DFT results

Ga2CdSiO6 in P-3m1, no. 164, neutral vacant O site (next to 3 Si), 40-atom host supercell; HSE06 hybrid DFT; theoretical widest gap in the density of states around EF: 1.272 eV; theoretical ε(lowest unoccupied) − ε(highest occupied): 1.272 eV
Cd4Mg3S6Se in Cm, no. 8, neutral Cd-on-Mg antisite (site 2 of 3), 28-atom host supercell; DD-r2SCANH; theoretical widest gap in the density of states around EF: 3.077 eV; theoretical ε(lowest unoccupied) − ε(highest occupied): 3.077 eV
seligmannite PbCuAsS3; HSE06 hybrid DFT; theoretical widest gap in the density of states around EF: 1.747 eV; theoretical ε(lowest unoccupied) − ε(highest occupied): 1.747 eV; vs lab value: band gap 1.33 eV (295 K)
Sn2CN2O in Pccn, no. 56; r2SCAN meta-GGA; theoretical widest gap in the density of states around EF: 1.585 eV; theoretical ε(lowest unoccupied) − ε(highest occupied): 1.585 eV
Nb4Pt5Sn5 in P1, Zn substituting for Pt (7-fold site), 1 in 10; HSE06 hybrid DFT (remark: doubtful: the moment doesn't fit the electron count, so bands are partly filled on this k-mesh); theoretical widest gap in the density of states around EF: 0.581 eV; theoretical ε(lowest unoccupied) − ε(highest occupied): 0.000 eV; total spin magnetic moment of the cell: 1 μB; maximum local spin moment: 0.542 μB
Sr3SbBr3 in Pm-3m, no. 221, Bi incorporated on the Sb sublattice, 1 out of 4; LAK; theoretical widest gap in the density of states around EF: 1.846 eV; theoretical ε(lowest unoccupied) − ε(highest occupied): 1.846 eV
zinc monoxide in I4cm, no. 108, Ni incorporated on the Zn sublattice, 1 out of 16; WC (remark: doubtful); theoretical widest gap in the density of states around EF: 0.224 eV; vs lab value: undoped ZnO (P63mc): band gap 3.37 eV (powder, 10 K, photoluminescence)
lanthanum lutetium oxide in R-3, no. 148; DFT (PBEsol); theoretical widest gap in the density of states around EF: 3.758 eV; theoretical ε(lowest unoccupied) − ε(highest occupied): 3.758 eV; vs lab value: LaLuO3 (Pnma): optical gap 5.6 eV (at an unstated temperature, on a single crystal)